First-principles data

ordered TiGe0.75Si0.25O4 [P-42m] | HSE06 | atomic volume 10.7 A^3/atom
B4As3P [P-43m] | HSE06 | atomic volume 13.1 A^3/atom
silver iridium sulfide Ag3Ir7S12 [P-31m], spin polarization neglected | HSE06 | atomic volume 19.0 A^3/atom
titanium tungsten molybdenum oxide TiWMoO8 [P2_1] | r2SCAN+rVV10 | atomic volume 11.5 A^3/atom
ordered ZnTe0.5S0.5 [Pna2_1] | r2SCANh | atomic volume 23.7 A^3/atom
LiTcGa2 [Fm-3m] | r2SCAN | atomic volume 13.8 A^3/atom
intermetallic TbPdSn [Pnma] | r2SCAN | atomic volume 22.1 A^3/atom
sodium scandium carbide NaSc3C [Pm-3m], spin polarization neglected | r2SCAN | atomic volume 20.5 A^3/atom
sodium copper arsenide Na2CuAs [Cmcm] | r2SCAN | atomic volume 20.7 A^3/atom
Na2SnGeS3 [Cm] | r2SCAN | atomic volume 24.0 A^3/atom
TiTaO3N [P21/c] | r2SCANh | atomic volume 10.1 A^3/atom
phenakite-type Be2GeO4 | HSE06 | atomic volume 9.4 A^3/atom
Ba2SrPbMn3O10 [Cmc2_1] | r2SCAN | atomic volume 13.4 A^3/atom
KYTe4 [P4/nbm] | r2SCAN+rVV10 | atomic volume 33.5 A^3/atom
intermetallic Th6Ni5Bi8 [I-4] | r2SCAN | atomic volume 24.6 A^3/atom
aluminum vanadium tungsten oxide AlVWO6 [P4_2nm] | r2SCAN+U | atomic volume 10.1 A^3/atom
TlAuO2 [Imma] | r2SCAN | atomic volume 16.2 A^3/atom
MgCdZn2Si3As6S [P1] | r2SCANh | atomic volume 22.4 A^3/atom
titanium indium carbide Ti2InC [P6_3/mmc] | r2SCAN | atomic volume 15.0 A^3/atom
intermetallic TiNb [Cmmm] | r2SCAN | atomic volume 17.8 A^3/atom
lead zirconium oxide PbZrO3 [P2_1/c] | HSE06 | atomic volume 16.4 A^3/atom [expt.: PbZrO3 (Pbam): volume 14.27 Å³/atom (100 K, diffraction)]
thulium molybdenum oxide Tm2Mo2O7 [I4_1/a] | r2SCAN+U | atomic volume 12.1 A^3/atom
ordered Ta0.5Nb0.5Se3 [Pm] | rev-vdW-DF2 | atomic volume 21.4 A^3/atom
ordered Mg0.75Hg0.25Te [P-43m] | HSEsol | atomic volume 33.3 A^3/atom